Q: What does DFT (r2SCAN) give for Ga7P2N3Sb2 [R3m, no. 160]?
A: The electronic DOS in a window of about ±0.4 eV centered on the Fermi energy is 0.171 states/eV per atom.

Q: What does DFT (r2SCAN) give for Au6LiAg [Cmmm, no. 65]?
A: The electronic DOS in a window of about ±0.4 eV centered on the Fermi energy is 0.265 states/eV per atom, the highest Γ-point phonon frequency of the simulation cell is 271.0 cm-1 and the excess enthalpy over a mechanical mixture of I4/mmm Au3Ag and I4/mmm Au3Li is 4.599 meV/atom.

Q: What does hybrid DFT (HSE06) give for Mg4NbS4O [Cm, no. 8]?
A: The electronic DOS in a window of about ±0.4 eV centered on the Fermi energy is 0.326 states/eV per atom.

Task: estimate the DFT (r2SCAN) result for CaPd2Sn [C2/m, no. 12].
Answer: electronic DOS in a window of about ±0.4 eV centered on the Fermi energy 0.467 states/eV per atom

Q: What does SCAN give for WNiPt3 [Cm]?
A: The electronic DOS in a window of about ±0.4 eV centered on the Fermi energy is 0.902 states/eV per atom.

Q: What does OFR2 give for copper(II) sulfide (CuS) [P63mc, no. 186]?
A: The electronic DOS in a window of about ±0.4 eV centered on the Fermi energy is 0.784 states/eV per atom.

Q: What does DFT (LDA) give for MgSe2 [C2/m, no. 12]?
A: The electronic DOS in a window of about ±0.4 eV centered on the Fermi energy is 0.150 states/eV per atom.

Task: estimate the DFT (PBEsol) result for Al3N2As [Cm, no. 8].
Answer: electronic DOS in a window of about ±0.4 eV centered on the Fermi energy 0.096 states/eV per atom, polycrystalline shear modulus in the Voigt-Reuss-Hill approximation 62.72 GPa, Hill Young's modulus EH 161.1 GPa, ν (Hill average) 0.284, calculated Vickers hardness (empirical relation) 9.471 GPa and polycrystalline longitudinal elastic wave velocity vl 7.524 km/s

Task: estimate the DFT (r2SCAN) result for ordered Pt4CuZn0.5Hg0.5 [I4/mmm, no. 139].
Answer: electronic DOS in a window of about ±0.4 eV centered on the Fermi energy 0.879 states/eV per atom

Task: estimate the r2SCAN+rVV10 result for Y6Co4NiPd [I4/mmm].
Answer: electronic DOS in a window of about ±0.4 eV centered on the Fermi energy 0.457 states/eV per atom, electron spin polarization in an energy window around EF 21.02 % and maximum local spin moment 1.360 μB

Q: What does DFT (r2SCAN) give for TaW5Li4 [Cmmm]?
A: The electronic DOS in a window of about ±0.4 eV centered on the Fermi energy is 0.865 states/eV per atom and the highest Γ-point phonon frequency of the simulation cell is 424.8 cm-1.

Task: estimate the DFT (LDA) result for bismuth diselenide (BiSe2) [Ibam, no. 72].
Answer: electronic DOS in a window of about ±0.4 eV centered on the Fermi energy 0.290 states/eV per atom

Q: What does r2SCAN+rVV10 give for As4Se7 [P-1, no. 2]?
A: The electronic DOS in a window of about ±0.4 eV centered on the Fermi energy is 0.250 states/eV per atom.

Task: estimate the DFT (PBEsol) result for CaY2Zn2Au [I4mm].
Answer: electronic DOS in a window of about ±0.4 eV centered on the Fermi energy 0.704 states/eV per atom, polycrystalline shear modulus in the Voigt-Reuss-Hill approximation 31.02 GPa, Hill Young's modulus EH 79.58 GPa, single-crystal elastic constant C11 108.7 GPa, single-crystal elastic constant C12 29.83 GPa and single-crystal elastic constant C13 45.37 GPa

Task: estimate the DFT (LDA) result for ordered Ta0.5Nb0.5N [P-62m, no. 189].
Answer: electronic DOS in a window of about ±0.4 eV centered on the Fermi energy 0.121 states/eV per atom

Q: What does DFT (PBEsol) give for La2Co3AgSi4 [C222, no. 21]?
A: The electronic DOS in a window of about ±0.4 eV centered on the Fermi energy is 0.746 states/eV per atom, the electron spin polarization in an energy window around EF is 0.27 %, the polycrystalline shear modulus in the Voigt-Reuss-Hill approximation is 65.23 GPa, the Hill Young's modulus EH is 166.7 GPa, the highest Γ-point phonon frequency of the simulation cell is 374.4 cm-1 and the maximum local spin moment is 0.751 μB.

Q: What does hybrid DFT (HSE06) give for 1T-palladium diselenide [P-3m1, no. 164]?
A: The electronic DOS in a window of about ±0.4 eV centered on the Fermi energy is 0.288 states/eV per atom.

Task: estimate the r2SCAN+SOC result for Pd2CuAl [Fmmm, no. 69].
Answer: electronic DOS in a window of about ±0.4 eV centered on the Fermi energy 0.253 states/eV per atom

Q: What does GFN1-xTB (tight binding) give for TiMoS4 [Pm] (remark: doubtful: it relaxed to a cell whose proportions differ from the given one's by over 8%)?
A: The electronic DOS in a window of about ±0.4 eV centered on the Fermi energy is 0.691 states/eV per atom.

Task: estimate the mTASK result for Mn2InB2 [Cmmm, no. 65].
Answer: electronic DOS in a window of about ±0.4 eV centered on the Fermi energy 0.454 states/eV per atom

Q: What does BLYP give for Ta2NbV3Mn6 [Cmmm, no. 65] (biaxial ε∥ = +2%, (010) plane)?
A: The electronic DOS in a window of about ±0.4 eV centered on the Fermi energy is 0.547 states/eV per atom.

Task: estimate the DFT (r2SCAN) result for Ni2PdSn [P4/mmm, no. 123] (remark: doubtful: the average over energy may be far from the value at the Fermi level itself, and can even change the other way).
Answer: electronic DOS in a window of about ±0.4 eV centered on the Fermi energy 0.719 states/eV per atom

Task: estimate the DFT (r2SCAN) result for Zr3V3C2N4 [P3m1, no. 156].
Answer: electronic DOS in a window of about ±0.4 eV centered on the Fermi energy 0.514 states/eV per atom

Task: estimate the optB88-vdW result for Mn3Fe5 [R32, no. 155].
Answer: electronic DOS in a window of about ±0.4 eV centered on the Fermi energy 1.808 states/eV per atom, electron spin polarization in an energy window around EF 11.74 % and maximum local spin moment 2.549 μB

Q: What does DFT (PBEsol) give for Hf4GaSi [I422]?
A: The electronic DOS in a window of about ±0.4 eV centered on the Fermi energy is 0.805 states/eV per atom.

Task: estimate the TPSS result for TiZn [Cmmm, no. 65].
Answer: electronic DOS in a window of about ±0.4 eV centered on the Fermi energy 0.688 states/eV per atom

Task: estimate the optB86b-vdW result for In6S2Se2Te5 [C2/m].
Answer: electronic DOS in a window of about ±0.4 eV centered on the Fermi energy 0.261 states/eV per atom

Q: What does rMS-RPBEl give for MoNb5N6 [P-62m, no. 189]?
A: The electronic DOS in a window of about ±0.4 eV centered on the Fermi energy is 0.209 states/eV per atom.

Q: What does optB86b-vdW give for CuPbGeAs3 [P1]?
A: The electronic DOS in a window of about ±0.4 eV centered on the Fermi energy is 0.216 states/eV per atom.

Experiment gives Mg3Nd (Fm-3m) an ordered moment of 1.3 μB (for Nd, 2 K, neutron diffraction).
Task: estimate the HSE12 result for Mg3Nd [Fm-3m, no. 225] (remark: doubtful: the run may have ended in a false, metastable or unconverged electronic or spin state).
Answer: electronic DOS in a window of about ±0.4 eV centered on the Fermi energy 1.202 states/eV per atom, electron spin polarization in an energy window around EF 50.00 % and maximum local spin moment 3.825 μB

Task: estimate the DFT (LDA) result for Cu2FeBr4 [I-42m, no. 121].
Answer: electronic DOS in a window of about ±0.4 eV centered on the Fermi energy 0.487 states/eV per atom and maximum local spin moment 3.228 μB

Q: What does r2SCAN+D3(BJ) give for Ti3Sn2S5Se5 [P3m1] (at 2 GPa)?
A: The electronic DOS in a window of about ±0.4 eV centered on the Fermi energy is 0.225 states/eV per atom.